Calculated properties

a (131)-oriented γ-gallium surface was studied in r2SCAN, where its γ_surf equals 0.6 J/m^2. Experiment gives Ga (Cmce) a mean surface energy of 0.77 J/m² (293 K).
Within r2SCAN, barium gallium tin fluoride (BaGaSnF7) in P-1, no. 2 is found to have a mass per unit volume of 5.04 g/cm³, an energy above the lowest-energy combination of other phases of 13 meV per atom and an atomization energy per atom of 4.61 eV/atom.
Within r2SCAN, the (012) surface of MoCoP in Pnma is found to have a γ_surf of 2.4 J/m^2.
C1 Co2 Mg1 Si1 in Cmcm, no. 63 was studied in r2SCAN, where its formation enthalpy equals -0.1 eV/atom.
rock-salt ZnO in Fm-3m was studied in PBE0, where its theoretical minimum direct band gap equals 4.62 eV and its mass per unit volume equals 6.93 g/cm³. As measured, it has a density of 6.91 g/cm³ (rock salt). As measured, ZnO (P63mc) has a band gap of 3.37 eV (powder, 10 K, photoluminescence).
lead metagermanate (PbGeO3) in P21/c, no. 14 was studied in r2SCAN+rVV10, where its net magnetic moment μ equals 0.0 μB per atom.
indium zirconium nitride (InZr4N3) in P-6m2, no. 187 (no spin) was studied in r2SCAN, where its mean atomic volume equals 15 Å³ per atom.
silicon containing 10^19.1 boron atoms per cm³, grown in a 10^−2.5 bar hydrogen atmosphere at 1150 °C and then heat-treated at 400 °C was studied in r2SCAN (remark: an upper limit), where its log₁₀ of the charge carried by compensating defects in e per cm³ equals 12.
Cl1 I1 Lu2 O2 in P4mm, no. 99 was studied in r2SCAN+rVV10, where its net magnetic moment μ equals 0.0 μB per atom.
NaLiPt2Al2 intermetallic in P-3m1, no. 164 was studied in r2SCAN+rVV10, where its mass per unit volume equals 8.81 g/cm³, its atomization energy per atom equals 4.41 eV/atom and its DOS at EF equals 0.295 per eV per atom.
Within r2SCAN+rVV10, beryllium indium fluoride (BeInF3) in Pbca, no. 61 is found to have a formation enthalpy of -2.8 eV/atom.
sodium lutetium oxide (NaLuO2) in C2/m, no. 12 was studied in HSE06, where its theoretical minimum direct band gap equals 5.65 eV.
The (101) surface plane of Sc2ZrAl intermetallic in I4/mmm, no. 139 was studied in PBE, where its γ_surf equals 1.5 J/m^2.
Within r2SCAN+rVV10, Ba3 I2 O4 in C2/c, no. 15 is found to have a mean atomic volume of 25 Å³ per atom.
Sr8Mn8O21 in P2/m was studied in r2SCANh, where its net magnetic moment μ equals 0.0 μB per atom.
The (100) surface of RbCaF3 in Pm-3m was studied in r2SCAN, where its γ_surf equals 0.5 J/m^2.
O3 Sb1 Tl3 in P-3, no. 147 was studied in r2SCAN+rVV10, where its mass per unit volume equals 8.42 g/cm³, its energy above the lowest-energy combination of other phases equals 124 meV per atom and its atomization energy per atom equals 3.53 eV/atom.
silver telluride (Ag3Te2) in P4/nmm, no. 129 was studied in r2SCAN, where its mean atomic volume equals 24 Å³ per atom.
Ba2 O6 Sb1 Ta1 in Fm-3m, no. 225 was studied in HSE06, where its theoretical energy gap equals 2.8 eV.
BaPtCu intermetallic in P63/mmc, no. 194 was studied in r2SCAN, where its formation enthalpy equals -0.5 eV/atom.
Within PBE, the (011) surface plane of CaLa2Ir3Sn3 intermetallic in Amm2, no. 38 is found to have a γ_surf of 1.0 J/m^2.
strontium aluminum niobate (Sr2AlNbO6) in Fm-3m, no. 225 was studied in PBEsol, where its formation enthalpy equals -3.1 eV/atom.
CrB-type yttrium monosilicide was studied in PBE, where its mass per unit volume equals 4.48 g/cm³, its energy above the lowest-energy combination of other phases equals -86 meV per atom, its atomization energy per atom equals 5.23 eV/atom and its DOS at EF equals 0.53 per eV per atom. As measured, it has a density of 4.5 g/cm³ (Bf).
lithium titanium osmium silicide (LiTi2Os3Si3) in Amm2, no. 38 was studied in PBEsol, where its theoretical energy gap equals 0.0 eV.